Computed values

r²SCAN run on SnGe2 (tin germanide) in P-3m1, trigonal (remark: doubtful: two programs disagree under PBEsol; metallic, and in good metals electrons carry most of the heat; the lattice part leaves out scattering by electrons, so may be too high) finished: mean lattice thermal conductivity at 300 K = 23.24 W/(m K), lattice thermal conductivity across the c axis at 300 K = 24.29 W/(m K), lattice thermal conductivity along the c axis at 300 K = 21.13 W/(m K), mean lattice thermal conductivity at 300 K with a single isotope of each element = 25.33 W/(m K)
PET-OMAD-S (machine-learned potential) run on HfO2 (hafnia) in Pbcn, orthorhombic finished: mean lattice thermal conductivity at 300 K = 9.720 W/(m K), mean lattice thermal conductivity at 300 K with a single isotope of each element = 9.754 W/(m K) [experiment: HfO2 (monoclinic, P21/c): thermal conductivity = 1.14 W/(m K)]
r²SCAN+D3(BJ) run on 1T-tin diselenide in P-3m1, trigonal (remark: doubtful: two programs disagree under rVV10) finished: mean lattice thermal conductivity at 300 K = 6.949 W/(m K), lattice thermal conductivity along the c axis at 300 K = 1.315 W/(m K), mean lattice thermal conductivity at 300 K with a single isotope of each element = 7.081 W/(m K) [experiment: thermal conductivity = 6.9 W/(m K) (single crystal, in the basal plane, 300 K, laser flash), thermal conductivity = 0.9 W/(m K) (single crystal, along c, 300 K, laser flash)]
r²SCAN run on MgZn2C3N6 in C2/m, monoclinic finished: mean lattice thermal conductivity at 300 K = 5.686 W/(m K), mean lattice thermal conductivity at 300 K with a single isotope of each element = 5.713 W/(m K)
PET-MAD-S 1.6 (machine-learned potential) run on ordered Ge0.25Si0.75 in P-4m2, tetragonal, at a pressure of 3 GPa finished: mean lattice thermal conductivity at 300 K = 92.26 W/(m K), lattice thermal conductivity across the c axis at 300 K = 98.10 W/(m K), lattice thermal conductivity along the c axis at 300 K = 80.57 W/(m K), mean lattice thermal conductivity at 300 K with a single isotope of each element = 103.1 W/(m K) [experiment: Ge0.25Si0.75 (alloy, amorphous): thermal conductivity = 0.76 W/(m K) (298 K, sputtered film, out-of-plane), thermal conductivity = 0.76 W/(m K) (film, differential 3-omega), thermal conductivity = 0.76 W/(m K) (298 K, cross-plane, sputtered film)]
PET-OMAD-S (machine-learned potential) run on C (carbon) in Fd-3m, cubic, (110) plane strained biaxially by +1.2% finished: mean lattice thermal conductivity at 300 K = 1805 W/(m K), mean lattice thermal conductivity at 300 K with a single isotope of each element = 2429 W/(m K) [experiment: unstrained C (diamond, Fd-3m): thermal conductivity = 2000 W/(m K) (type I)]
r²SCAN run on ZnHg3SeTe3 in R3m (remark: doubtful) finished: mean lattice thermal conductivity at 300 K = 0.386 W/(m K), mean lattice thermal conductivity at 300 K with a single isotope of each element = 0.386 W/(m K)
r²SCAN run on ZrTiO4 in C2, +1.5% biaxial strain in the (001) plane (remark: doubtful: two programs disagree under PBEsol) finished: mean lattice thermal conductivity at 300 K = 5.572 W/(m K), mean lattice thermal conductivity at 300 K with a single isotope of each element = 5.595 W/(m K)
PET-MAD-S 1.6 (machine-learned potential) run on B2AsSb in R3m, rhombohedral, +3% strain applied along the [1-100] axis finished: mean lattice thermal conductivity at 300 K = 231.0 W/(m K), lattice thermal conductivity across the c axis at 300 K = 269.5 W/(m K), lattice thermal conductivity along the c axis at 300 K = 154.1 W/(m K), mean lattice thermal conductivity at 300 K with a single isotope of each element = 283.8 W/(m K)
PBEsol run on NiAs-type barium oxide (remark: doubtful: two programs disagree under PBEsol) finished: mean lattice thermal conductivity at 300 K = 4.234 W/(m K), lattice thermal conductivity along the c axis at 300 K = 4.832 W/(m K), mean lattice thermal conductivity at 300 K with a single isotope of each element = 4.244 W/(m K) [experiment: BaO (Fm-3m): thermal conductivity = 2.3 W/(m K) (300 K), thermal conductivity = 3 W/(m K) (ceramic, 298 K)]
PBEsol run on In4Ga2P3Bi3 in Pmm2, orthorhombic (remark: doubtful; metallic, and in good metals electrons carry most of the heat; the lattice part leaves out scattering by electrons, so may be too high) finished: mean lattice thermal conductivity at 300 K = 1.163 W/(m K), mean lattice thermal conductivity at 300 K with a single isotope of each element = 1.168 W/(m K)
r²SCAN run on ordered InSb0.75P0.25 in P-43m, cubic finished: mean lattice thermal conductivity at 300 K = 11.56 W/(m K), mean lattice thermal conductivity at 300 K with a single isotope of each element = 11.61 W/(m K)
PET-MAD-S 1.6 (machine-learned potential) run on spinel magnesium indium oxide in Fd-3m, cubic finished: mean lattice thermal conductivity at 300 K = 24.59 W/(m K), mean lattice thermal conductivity at 300 K with a single isotope of each element = 24.70 W/(m K)
PET-OMat-S (machine-learned potential) run on zinc-blende CdS in F-43m, -1% biaxial strain in the (110) plane finished: mean lattice thermal conductivity at 300 K = 17.39 W/(m K), mean lattice thermal conductivity at 300 K with a single isotope of each element = 18.32 W/(m K) [experiment: unstrained CdS (P63mc): thermal conductivity = 0.16 W/(cm K) (283 K)]
PET-MAD-S 1.6 (machine-learned potential) run on ordered In0.25Ga0.25Al0.5P in R3m, rhombohedral finished: mean lattice thermal conductivity at 300 K = 29.18 W/(m K), lattice thermal conductivity across the c axis at 300 K = 37.19 W/(m K), mean lattice thermal conductivity at 300 K with a single isotope of each element = 29.49 W/(m K)
PBEsol run on ordered Cd0.75Hg0.25Se0.25Te0.75 in R3m, rhombohedral (remark: doubtful) finished: mean lattice thermal conductivity at 300 K = 1.845 W/(m K), lattice thermal conductivity across the c axis at 300 K = 2.107 W/(m K), lattice thermal conductivity along the c axis at 300 K = 1.321 W/(m K), mean lattice thermal conductivity at 300 K with a single isotope of each element = 1.858 W/(m K)